Computed values

| crystal | space group | system | method | remark | result | measured |
|---|---|---|---|---|---|---|
| (0 1 0)-oriented orthorhombic SrMg₅Pd₂ surface | Immm | 12.2 Å film | WC | doubtful | density of states within about 0.2 eV of the Fermi energy 0.503 states/eV per atom | - |
| (1 0 0)-oriented tetragonal Ti₂PdSi₂ surface | P4/mbm | 12.4 Å film | r2SCAN | - | surface energy σ 2.15 J/m² | - |
| Co2Ag3Al3 | Cm | (010) surface, 4.3 Å film | r2SCAN | - | net magnetization 0.41 μB/atom | - |
| URuSn | P31m | neutral Ru vacancy (next to 6 Sn and 3 U), 27-atom cell, from the pure elements | PBEsol | - | E_form 0.99 eV | - |
| FrLiHgSe2 | I-4m2 | (100) surface, 4.4 Å film | PBEsol | - | ionisation energy 4.81 eV | - |
| (10-10)-oriented hexagonal La₃RuIn surface | P6₃/mmc | 6.5 Å film | HSEsol | doubtful: it includes the strain energy of another functional's geometry | surface energy σ 0.70 J/m² | - |
| monoclinic CaTiGeO₅ | C2/c | point defect Ga_Ge, 1 in 4 | r2SCAN | - | unit cell dimension a 6.694 Å; b-axis lattice constant 8.913 Å; lattice parameter c 7.212 Å; average distance from the dopant site to its 4 nearest neighbors 1.832 Å; lattice volume change on a per-atom basis 1.192 % | - |
| Mg4PtPdGe2 | P-6m2 | (11-20) surface, 4.4 Å film | optB88-vdW | - | calculated energy band gap 0.00 eV | - |
| orthorhombic Pt₄In | Imma | - | r2SCAN | - | unit cell dimension a 4.168 Å; b-axis lattice constant 5.579 Å; lattice parameter c 14.03 Å; density ρ 18.22 g/cc; avg. NN distance r_NN 2.711 Å; shortest interatomic contact 2.636 Å | - |
| SrAu₂AgAl₂ | - | (11-20) film, about 9 Å thick, with Mg for the outermost Ag | PBEsol | - | E_vac − E_F 3.87 eV | - |
| (1 1 0)-oriented fcc Zr surface | - | 7.9 Å film | HSE06 | - | calculated energy band gap 0.00 eV | bulk Zr (P63/mmc): band gap = 0 eV (a metal, no gap) |
| tetragonal CaTiNbIr₂ | I-4m2 | point defect Ba_Ca, 1 in 5 | r2SCAN+SOC | - | density of states within about 0.4 eV of the Fermi energy 0.607 states/eV per atom | - |
| ZrSe2I2 | P-1 | - | rev-vdW-DF2 | - | direction-averaged hole mass m_h (harmonic mean) 0.906 m_0 | - |
| orthorhombic LuScPd₂ | Immm | - | PET-OMAD-S (machine-learned potential) | - | incompressibility 107 GPa | - |
| Al2CO | P-4m2 | neutral O vacancy, 32-atom cell | DD-RSH-CAM | - | calculated width of the largest electronic gap close to E_F 2.273 eV; calculated energy separation between the highest filled and lowest empty states 2.273 eV | - |
| monoclinic Li₃SbO₄ | P2/c | - | HSE06 | doubtful | direction-averaged hole mass m_h (harmonic mean) 1.659 m_0 | - |
| hilgardite-1A (Ca2H2B5O10Cl) | P1 | neutral O vacancy (site 2 of 10), 40-atom cell, from the pure elements | SevenNet-l3i5 (machine-learned potential) | - | E_form 6.14 eV | - |
| MnAu3 | - | (100) film, about 8 Å thick, with Ag for the outermost Au | HSE12s | - | E_vac − E_F 4.13 eV | - |
| (1 0 0)-oriented tetragonal Li₂InSbSe₄ surface | I-4m2 | 11.1 Å film | PBEsol | - | density of states within about 0.2 eV of the Fermi energy 0.049 states/eV per atom | - |
| Mg3Zn3S4Se2 | Cm | P substituting for Se (next to 2 Mg and 2 Zn), 1 in 6 | r2SCAN+D3(BJ) | - | net spin magnetic moment per cell 1 μ_B; maximum local spin moment 0.427 μ_B | - |
| rhombohedral Ti₆Co₇ | R-3m | - | r2SCAN | doubtful | mean atomic volume 13.1 Å³/atom | - |
| NpB6 | P4/mmm | - | BEEF-vdW | - | maximum local spin moment 3.936 μ_B | - |
| monoclinic Sn₄S₆SeTe | Cm | point defect Sb_Sn (next to 5 S and 1 Te), 1 in 8 | HSE06 | - | calculated energy separation between the highest filled and lowest empty states 0.000 eV | - |
| orthorhombic Nb₃CoRu₂Si₃ | Amm2 | - | PBEsol | doubtful: the cell and its end members may not have kept one structure | enthalpy of mixing ΔH_mix from the P-62m end members NbRuSi and NbCoSi 3.168 meV/atom | - |